rutile-type ZnF2 (r2SCAN-optimized structure) was studied in RPA, where its bulk modulus B0 equals 111 GPa. Experimentally, ZnF2 (P42/mnm) has a bulk modulus of 105 GPa.
Within QSGW, cubic BAs (r2SCAN-optimized structure) is found to have a calculated direct band gap of 4.52 eV. When BAs (F-43m) is measured, the smallest direct gap is 4.12 eV (zinc blende, 300 K, spectroscopic ellipsometry).
Ca5(BO3)3F (space group Cm) was studied in r²SCAN, where its cohesive energy E_coh equals 6.31 eV atom⁻¹.
chrysoberyl (BeAl2O4) was studied in PBE+D3, where its mean atomic volume equals 8.2 A^3/atom. In the lab, it shows a volume of 8.14 Å³/atom (diffraction).
chalcocyanite (CuSO4) was studied in PBE0, where its high-frequency dielectric constant ε∞ equals 2.94.
Ba2CuTeO6 (space group C2/m) was studied in revTPSS (remark: in its own antiferromagnetic order), where its net spin moment equals 0.00 μB per atom.
Within B3LYP, PrScO3 (space group Pnma) (r2SCAN-optimized structure) (remark: 4f levels left out) is found to have a calculated E_gap of 6.36 eV. In the lab, it shows a band gap of 4.74 eV.
TaCl4 (space group C2/m) was studied in r2SCANh, where its heat of formation equals -1.58 eV atom⁻¹. Experimentally, TaCl4 (C2/m) has a formation enthalpy of -705 kJ/mol (monoclinic, 298 K).
Within RPBE, Cu2Sb (space group P4/nmm) is found to have a mean atomic volume of 17.2 A^3/atom. When it is measured, the volume is 16.28 Å³/atom (diffraction).
Within vdW-DF2, Ga2SnGeS6 (space group Fdd2) is found to have a heat of formation of -0.55 eV atom⁻¹.
TiCoSn (space group F-43m) was studied in revPBE+D3, where its Ti spin moment equals 0.27 μB and its Co spin moment equals 0.31 μB.
NaYbP2S6 (space group P-1) was studied in PBE, where its unit cell dimension a equals 7.025 Å, its lattice constant b equals 7.255 Å, its c lattice constant equals 9.225 Å, its interaxial angle alpha equals 86.58 deg, its angle β between lattice vectors a and c equals 87.47 deg and its γ equals 88.46 deg.
NaBrO3 (space group P213) was studied in PBE, where its rigidity modulus μ of the isotropic aggregate equals 15.0 GPa, its tensile modulus (isotropic) equals 37.3 GPa, its aggregate Poisson's ratio equals 0.246, its elastic modulus C11 equals 46.0 GPa, its elastic modulus C12 equals 13.8 GPa and its elastic modulus C13 equals 13.8 GPa. When it is measured, the shear modulus is 16.68 GPa (cubic, single crystal, 298 K, Hill average of single-crystal constants, adiabatic, ultrasonic pulse), the Poisson's ratio is 0.265 (cubic, single crystal, 298 K, Hill average of single-crystal constants, adiabatic, ultrasonic pulse), the C11 is 54.5 GPa (cubic, single crystal, 298 K) and the C12 is 17.64 GPa (single crystal, 298 K).
cubic Laves phase HoPt2 was studied in LAK, where its unit cell dimension a equals 7.704 Å. When it is measured, a = 7.591 Å (powder X-ray diffraction).
Within revPBE, pyrochlore Y2Ti2O7 (space group Fd-3m) is found to have a unit cell dimension a of 10.217 Å. When it is measured, a = 10.093 Å (pyrochlore, 273 K, regression of lattice parameter data, value at 0 C).
A15 V3Si was studied in HSE06, where its unit cell dimension a equals 4.659 Å. As measured, it has a = 4.725 Å (Cr3Si type).
Within rev-vdW-DF2, CsSCN (space group Pnma) is found to have a longitudinal sound speed of 2.68 km s⁻¹, a transverse sound speed cT of 1.33 km s⁻¹ and a Debye temperature TD of 145 K. As measured, it has a Debye temperature of 132 K (from elastic constants, from room-temperature ultrasonic elastic constants).
Within r2SCAN+D4, Eu2ZnGe2OS6 (space group P-421m) is found to have a mean atomic volume of 22.2 A^3/atom.
Within HSEsol, CsLaP4O12 (space group P21) is found to have a unit cell dimension a of 7.217 Å, a lattice constant b of 9.276 Å, a c lattice constant of 8.835 Å and an angle β between lattice vectors a and c of 99.17 deg.
jacobsite (MnFe2O4) was studied in HSEsol, where its unit cell dimension a equals 8.431 Å. When it is measured, a = 8.52 Å (spinel).
Within PBE, cubic BaF2 (space group Fm-3m) is found to have an ω_max(Γ) with LO-TO splitting of 323 cm^-1 and a νLO(Γ) of 323 cm^-1. Experiment gives it a zone-centre LO phonon of 326 cm⁻¹ (fluorite, 298 K).
Cs2ZnGe3Te8 (space group P212121) was studied in r²SCAN, where its unit cell dimension a equals 8.252 Å, its lattice constant b equals 13.644 Å and its c lattice constant equals 19.023 Å. In the lab, it shows a = 8.134, b = 13.114, c = 18.826 Å (293 K, diffraction, on the paper's own axes).
Within r2SCAN+D4, ordered chalcopyrite ZnSnP2 is found to have an ω_max(Γ) with LO-TO splitting of 364 cm^-1.
CdP4 (space group P21/c) (on the r2SCAN structure) was studied in r2SCAN0, where its calculated E_gap equals 1.77 eV. Experiment gives it a band gap of 0.91 eV.
CeVO4 (space group I41/amd) was studied in B3LYP, where its calculated E_gap equals 2.44 eV. When it is measured, the band gap is 1.8 eV (powder, diffuse reflectance).
orthorhombic SiSe2 (structure from r2SCAN with the rVV10 vdW correction) was studied in G0W0@r2SCAN, where its calculated E_gap equals 3.49 eV. In the lab, SiSe2 (phase not stated) shows a band gap of 2.4 eV.
chalcopyrite CuInTe2 was studied in r2SCAN+D4, where its rigidity modulus μ of the isotropic aggregate equals 21.9 GPa, its tensile modulus (isotropic) equals 57.6 GPa, its aggregate Poisson's ratio equals 0.312, its elastic modulus C11 equals 69.3 GPa, its elastic modulus C12 equals 42.5 GPa and its elastic modulus C13 equals 41.7 GPa. In experiments on it, the Young's modulus is 64 GPa (chalcopyrite, ultrasound) and the Poisson's ratio is 0.313.
kagome Fe3Sn2 was studied in PBE0, where its heat of formation equals 0.00 eV atom⁻¹.
Within r²SCAN, chalcopyrite ZnGeP2 (space group I-42d) is found to have a high-frequency dielectric constant ε∞ of 10.5. In the lab, it shows an electronic permittivity of 10.07 (chalcopyrite).
Within LAK, CeNiC2 (space group Amm2) is found to have a Ce spin moment of 0.87 μB. Experiment gives it an ordered moment of 0.25 μB (orthorhombic CeNiC2 type, for Ce, neutron diffraction).
Within r2SCAN+D3, otavite (CdCO3) is found to have a calculated direct band gap of 4.44 eV.
orthorhombic Cs2SO4 was studied in B3LYP, where its mean atomic volume equals 21.7 A^3/atom. As measured, it has a volume of 20.13 Å³/atom (diffraction).